Q: What does DFT (LDA) give for wurtzite BP (at p = 5 GPa) (remark: without LO-TO splitting)?
A: The top zone-centre optical mode is 840 cm-1.
Experimentally, BP (zinc blende, F-43m) at ambient pressure has a highest zone-centre phonon of 794 cm⁻¹ (300 K, Raman scattering).

Q: What does rev-vdW-DF2 give for ordered W$_{0.5}$Mo$_{0.5}$O$_2$ (P-6m2, no. 187) (remark: without LO-TO splitting)?
A: The top zone-centre optical mode is 716 cm-1.

Task: estimate the DFT-PBEsol result for K2NiO2 (I4/mmm) (-2.4% biaxial strain in the (001) plane) (remark: without LO-TO splitting).
Answer: top zone-centre optical mode 827 cm-1

Task: estimate the vdW-DF2 result for hexagonal Li3P (P63/mmc) (remark: without LO-TO splitting).
Answer: top zone-centre optical mode 466 cm-1

Task: estimate the bond-order (force field) result for Cd$_3$Se$_2$Te (P3m1, no. 156) ((0001) in-plane biaxial strain of +3%) (remark: without LO-TO splitting).
Answer: top zone-centre optical mode 210 cm-1

Q: What does DFT-PBEsol give for HgCd$_2$S$_2$Se (P3m1, no. 156) (remark: without LO-TO splitting)?
A: The top zone-centre optical mode is 281 cm-1.

Q: What does DFT-PBE give for NiRhZnSi (F-43m, no. 216) (at p = 6 GPa) (remark: without LO-TO splitting)?
A: The top zone-centre optical mode is 281 cm-1.

Task: estimate the DFT-PBE result for orthorhombic tridymite (SiO$_2$) (C222$_1$, no. 20) ((001) in-plane biaxial strain of -2%) (remark: without LO-TO splitting).
Answer: top zone-centre optical mode 1217 cm-1
Measurements on unstrained SiO2 (rutile (stishovite), P42/mnm) find a highest zone-centre phonon of 967 cm⁻¹ (Raman scattering).

Task: estimate the PBEsol+U result for Ti$_3$AlN (Pm-3m, no. 221) (at p = 3 GPa) (remark: without LO-TO splitting).
Answer: top zone-centre optical mode 651 cm-1

Task: estimate the PBE+D3(BJ) result for ordered SnS$_{1.5}$Se$_{0.5}$ (Cm, no. 8) ((100) in-plane biaxial strain of -0.75%) (remark: without LO-TO splitting).
Answer: top zone-centre optical mode 324 cm-1

Task: estimate the PET-OMAD-S (machine-learned potential) result for Ta$_2$MoRu$_3$Si$_3$ (Amm2, no. 38) (remark: without LO-TO splitting).
Answer: top zone-centre optical mode 443 cm-1

Q: What does DFT-PBEsol give for rock salt TmSb (remark: without LO-TO splitting)?
A: The top zone-centre optical mode is 140 cm-1.

Task: estimate the DFT (LDA) result for cubic SrTiO$_3$ ((001) in-plane biaxial strain of +1.5%) (remark: without LO-TO splitting).
Answer: top zone-centre optical mode 565 cm-1
Experimentally, unstrained SrTiO3 (cubic perovskite, Pm-3m) has a highest zone-centre phonon of 546.1 cm⁻¹ (single crystal, 300 K, FTIR reflectivity).

Q: What does MACE-MPA-0 (machine-learned potential) give for Ba$_2$PbTi$_3$O$_9$ (Cmm2, no. 35) (remark: without LO-TO splitting)?
A: The top zone-centre optical mode is 718 cm-1.

Q: What does DFT (LDA) give for Li$_3$Ga (Fm-3m, no. 225) (remark: without LO-TO splitting)?
A: The top zone-centre optical mode is 404 cm-1.

Q: What does DFT (LDA) give for a nanosheet of PtO$_2$ (biaxial in-plane strain ε = +1.6%) (remark: without LO-TO splitting)?
A: The top zone-centre optical mode is 571 cm-1.

Task: estimate the GFN1-xTB (tight binding) result for Ti$_4$MoN$_3$ (P6$_3$/mmc, no. 194) (remark: without LO-TO splitting).
Answer: top zone-centre optical mode 432 cm-1

Q: What does PET-OMAD-S (machine-learned potential) give for ordered MoGe$_{0.5}$Si$_{1.5}$ (Aem2, no. 39) (remark: without LO-TO splitting)?
A: The top zone-centre optical mode is 395 cm-1.

Q: What does DFT (LDA) give for ZnO (P4$_2$/mmc, no. 131) (remark: without LO-TO splitting)?
A: The top zone-centre optical mode is 663 cm-1.
Experimentally, ZnO (P63mc) has a highest zone-centre phonon of 552 cm⁻¹ (the silent B1 mode, at 10 K, by inelastic neutron scattering, on a single crystal).

Q: What does Tersoff (force field) give for ordered Ge$_{0.1}$Si$_{0.9}$ (R3m, no. 160) (remark: without LO-TO splitting)?
A: The top zone-centre optical mode is 530 cm-1.

Q: What does DFT-r2SCAN give for Cd$_2$GeSiO$_6$ (R3, no. 146) (uniaxial [0001] strain of +0.8%) (remark: without LO-TO splitting)?
A: The top zone-centre optical mode is 742 cm-1.

Task: estimate the DFT-r2SCAN result for ordered Ge$_{0.5}$Si$_{0.5}$C (R3m, no. 160) (remark: without LO-TO splitting).
Answer: top zone-centre optical mode 902 cm-1

Task: estimate the DFT-PBE result for ordered Hf$_{0.5}$Zr$_{0.5}$N (P-6m2, no. 187) (uniaxial [0001] strain of +1.2%) (remark: without LO-TO splitting).
Answer: top zone-centre optical mode 610 cm-1

Q: What does EAM (force field) give for Fe$_2$CoPt (Pmm2, no. 25) (remark: doubtful: it relaxed to a cell whose proportions differ from the given one's by over 8%; without LO-TO splitting)?
A: The top zone-centre optical mode is 316 cm-1.

Q: What does MACE-MPA-0 (machine-learned potential) give for ordered Si$_{0.5}$Ge$_{0.3}$Sn$_{0.2}$ (R3m, no. 160) (remark: without LO-TO splitting)?
A: The top zone-centre optical mode is 389 cm-1.

Task: estimate the PET-OMat-S (machine-learned potential) result for Al5P3As2 (R3m) (remark: without LO-TO splitting).
Answer: top zone-centre optical mode 456 cm-1

Task: estimate the DFT-PBE result for CuPt-ordered In$_{0.5}$Ga$_{0.5}$Sb ((0001) biaxial strain, ε$_∥$ = +2.4%, ε$_⊥$ = 0) (remark: without LO-TO splitting).
Answer: top zone-centre optical mode 185 cm-1

Q: What does DFT-PBE give for RuIr (Pm-3m, no. 221) (remark: without LO-TO splitting)?
A: The top zone-centre optical mode is 151 cm-1.

Q: What does PET-OMat-S (machine-learned potential) give for RuCoIrSi6 (Imm2) (remark: without LO-TO splitting)?
A: The top zone-centre optical mode is 433 cm-1.

Q: What does PET-OMat-S (machine-learned potential) give for Pb3Si3N8 (C2) (remark: without LO-TO splitting)?
A: The top zone-centre optical mode is 889 cm-1.

Task: estimate the DFT-PBEsol result for ordered Al$_{0.25}$Ga$_{0.75}$N (P3m1, no. 156) (-2.25% [11-20] uniaxial strain, lateral dimensions fixed) (remark: without LO-TO splitting).
Answer: top zone-centre optical mode 774 cm-1

Task: estimate the DFT (LDA) result for ZnGeN$_2$ (P3m1, no. 156) (+2.4% [11-20] uniaxial strain, lateral dimensions fixed) (remark: without LO-TO splitting).
Answer: top zone-centre optical mode 763 cm-1
Experimentally, unstrained ZnGeN2 (Pna21) has a highest zone-centre phonon of 785.9 cm⁻¹ (single crystal, polarized micro-Raman).